{"formula": "CdMnS2", "sg": "R3m, no. 160", "xc": "SevenNet-0+D3(BJ) (machine-learned potential)", "remark": "not the ground state; without LO-TO splitting", "maximum zone-center phonon frequency (no LO-TO splitting) [cm-1]": 289}
{"formula": "BrCN", "sg": "P4/nmm, no. 129", "case": "at 1.5 GPa", "xc": "DFT (LDA)", "remark": "without LO-TO splitting", "maximum zone-center phonon frequency (no LO-TO splitting) [cm-1]": 2210, "experiment": "BrCN (Pmmn) at ambient pressure: highest zone-centre phonon = 2190 cm⁻¹ (polycrystal, 78 K, Raman)"}
{"formula": "Cl3CsHf", "sg": "P63/mmc, no. 194", "xc": "DFT-PBEsol", "remark": "without LO-TO splitting", "maximum zone-center phonon frequency (no LO-TO splitting) [cm-1]": 271}
{"formula": "C5H3ClN2O2", "sg": "P1, no. 1", "case": "at 2 GPa", "xc": "rVV10", "remark": "without LO-TO splitting", "maximum zone-center phonon frequency (no LO-TO splitting) [cm-1]": 3155}
{"formula": "C26H10F4S4", "sg": "P21/c", "case": "at 1 GPa", "xc": "HSE06+D3(BJ)", "remark": "without LO-TO splitting", "maximum zone-center phonon frequency (no LO-TO splitting) [cm-1]": 3271}
{"formula": "LaRuSn", "sg": "P4/nmm, no. 129", "xc": "DFT-PBEsol", "remark": "without LO-TO splitting", "maximum zone-center phonon frequency (no LO-TO splitting) [cm-1]": 207}
{"formula": "Al3PAs2", "sg": "I-4m2", "xc": "GFN1-xTB (tight binding)", "remark": "without LO-TO splitting", "maximum zone-center phonon frequency (no LO-TO splitting) [cm-1]": 401}
{"formula": "Bi2NaNbSe6", "sg": "C2/m, no. 12", "xc": "SevenNet-l3i5 (machine-learned potential)", "remark": "without LO-TO splitting", "maximum zone-center phonon frequency (no LO-TO splitting) [cm-1]": 310}